Simulation summary

compound	symmetry	system	method	remark	result	observed
RbKLa2S4	#12	in the unit cell of RbKHo2S4	r²SCAN	-	calculated band gap 2.67 eV	-
LaAgO2	#187	(0001)-plane biaxial strain: -4.5%, cell clamped out of plane	GGA-PBE	-	density of states at the Fermi level 0.034 states/eV per atom; energy relative to the unstrained cell 50.17 meV/atom; mean in-plane stress, positive in tension -10.95 GPa	-
zinc-blende VN	F-43m	-	PW91	not the ground state	volume 11.1 Å³ per atom	VN (Fm-3m): volume = 8.79 Å³/atom (diffraction)
GeSn2SiO8	#35	-	r²SCAN	-	hole mass (harmonic mean over directions) 1.513 m_e	-
Ga4TeSe3	P3m1	-1.5% uniaxial strain along [1-100]	HSE06@PBE	-	calculated band gap 1.10 eV	-
KMgAs	#129	in the unit cell of KMgSb	PBEsol+D3(BJ)	without LO-TO splitting	highest zone-center phonon 286 cm⁻¹	-
In3GaSe4	#65	-	GGA-PBE	-	density of states within about 0.2 eV of the Fermi level 0.378 states/eV per atom	-
Mg3ScGaO6	#160	-	GGA-PBEsol	-	lattice constant a 3.290 Å; lattice constant c 40.49 Å; density 3.722 g/cm³; mean distance to the nearest neighbour 1.967 Å; shortest distance from Ga to its first shell of neighbours 1.900 Å; longest distance from Ga to its first shell of neighbours 1.956 Å	-
Ta2NbN3	Imm2	+3.6% uniaxial strain along [001]	GGA-PBEsol	-	volume 10.9 Å³ per atom	-
CdSiMoO6	P312	+1.2% uniaxial strain along [1-100]	GGA-PBEsol	without LO-TO splitting	highest zone-center phonon 778 cm⁻¹	-
Co2FeMg	#123	-	MACE-MPA-0 (machine-learned potential)	-	bulk modulus 128 GPa	-
ruthenium tetroxide	#15	(100) in-plane biaxial strain of +0.75%	DFT-LDA	doubtful	hole mass (harmonic mean over directions) 1.841 m_e	-
orthorhombic strontium stannate	#62	-	SevenNet-l3i5 (machine-learned potential)	-	volume 13.8 Å³ per atom	volume = 13.13 Å³/atom (diffraction)
Al2Pb	Fm-3m	-	r²SCAN	-	mean Fermi velocity 9.267 10⁵ m/s	-
WMoN2	#164	(0001)-plane biaxial strain: +2%, cell clamped out of plane	WC	-	calculated band gap 0.00 eV	-
TaNbO5	Cmcm	-	r²SCAN	-	lattice constant a 7.420 Å; lattice constant b 9.579 Å; lattice constant c 7.423 Å; density 4.455 g/cm³; mean distance to the nearest neighbour 1.906 Å	-
ScInO3	#161	-	MACE-MPA-0 (machine-learned potential)	-	volume 12.6 Å³ per atom	-
CoCu3	#166	(11-20)-plane biaxial strain: -4.5%, cell clamped out of plane	vdW-DF2	-	density of states within about 0.2 eV of the Fermi level 0.607 states/eV per atom; mean Fermi velocity 4.566 10⁵ m/s; spin polarisation near the Fermi level -50.20 %; largest spin moment on one atom 1.606 μB; energy relative to the unstrained cell 51.08 meV/atom; mean in-plane stress, positive in tension -16.05 GPa	-
SrSiCS	-	2D form	HSE	doubtful: this k-mesh is coarse for a metal	work function 5.42 eV	-
HfO2	Pca21	-1.6% uniaxial strain along [010]	GGA-PBE	-	energy relative to the unstrained cell 3.041 meV/atom; uniaxial stress, positive in tension -5.094 GPa	-
TiWO5	I4mm	-	r²SCAN	-	volume 17.4 Å³ per atom	-
RuCo2Ag	#156	-	GGA-PBE	-	volume 13.4 Å³ per atom	-
auricupride (AuCu3)	-	(001)-plane biaxial strain: +1.6%, cell clamped out of plane	BLYP	doubtful	mean Fermi velocity 8.995 10⁵ m/s	-
Sn2SSe	#31	at p = 1.5 GPa	rVV10	-	lattice constant a 4.131 Å; lattice constant b 11.48 Å; lattice constant c 4.420 Å; density 5.521 g/cm³; mean distance to the nearest neighbour 2.739 Å; mean distance from the Sn site to its 3 nearest neighbours 2.760 Å	-
Be3ZnO3Se	#6	uniaxial strain ∥ [100]: -1.5%	GGA-PBEsol	-	volume 10.8 Å³ per atom	-
AlN	-	sheet	r²SCAN	-	lowest optical phonon at the zone centre (negative if imaginary) 442.4 cm⁻¹	-
MoVC2	#166	-	GGA-PBEsol	-	density 7.494 g/cm³; mean distance to the nearest neighbour 2.098 Å; lattice constant a 2.991 Å; lattice constant c 14.66 Å; mean distance from the Mo site to its 6 nearest neighbours 2.154 Å	-
WSeTe	#187	-	PBE+D3(BJ)	doubtful	static dielectric constant 16.2	-
Mg2Zn3O5	R3m	-	GGA-PBE	-	volume 12.3 Å³ per atom	-
RbNbF3	#221	uniaxial strain ∥ [110]: +2.4%	GGA-PBE	-	density of states within about 0.2 eV of the Fermi level 1.224 states/eV per atom; energy relative to the unstrained cell -0.044 meV/atom; uniaxial stress, positive in tension -0.047 GPa	-
Ta2VC3	#15	-	SCAN	doubtful: it includes the strain energy of another functional's geometry	formation energy -0.57 eV per atom	-
GaAs	Fm-3m	on the lattice of InAs	GGA-PBE	-	mean distance to the nearest neighbour 2.873 Å; mean distance from the Ga site to its 6 nearest neighbours 2.873 Å	-